Calculated properties

HgNO3 in P2_1
functional: r²SCAN+rVV10
shear modulus: 8 GPa
Young's modulus: 22 GPa

ZrAl4C4 (zirconium aluminum carbide) in P-3m1
functional: DFT (r2SCAN)
shear modulus: 131 GPa
Young's modulus: 318 GPa

BeCdSn2P4 (beryllium cadmium tin phosphide) in I-4
functional: r²SCAN+rVV10
shear modulus: 41 GPa
Young's modulus: 104 GPa

thortveitite-type Sc2Ge2O7 in C2/m
functional: DFT (r2SCAN)
shear modulus: 61 GPa
Young's modulus: 161 GPa

Na3BeH5 (sodium beryllium hydride) in I4/mcm
functional: DFT (r2SCAN)
shear modulus: 19 GPa
Young's modulus: 47 GPa

MgPt2Ge (magnesium platinum germanide) in P6_3/mmc
functional: r²SCAN+rVV10
shear modulus: 51 GPa
Young's modulus: 137 GPa

Sm2Ru3Ge5 in Ibam
functional: r²SCAN+rVV10
shear modulus: 79 GPa
Young's modulus: 201 GPa

WTc2Si (tungsten technetium silicide) in Fm-3m
functional: DFT (r2SCAN)
shear modulus: 124 GPa
Young's modulus: 329 GPa

intermetallic TiW3 in Fm-3m
functional: DFT (r2SCAN)
shear modulus: 89 GPa
Young's modulus: 241 GPa

Fe3Si (iron silicide) in Fm-3m
functional: DFT (r2SCAN)
shear modulus: 50 GPa
Young's modulus: 137 GPa
experiment: shear modulus 88 GPa (experimental value quoted from Rausch and Kayser), Young's modulus 228 GPa (experimental value quoted from Rausch and Kayser)

Mg2N8Si5 in Pmn2_1
functional: DFT (r2SCAN)
shear modulus: 105 GPa
Young's modulus: 267 GPa

intermetallic Mn2Fe3Al4 in I4/mmm
functional: DFT (r2SCAN)
shear modulus: 74 GPa
Young's modulus: 185 GPa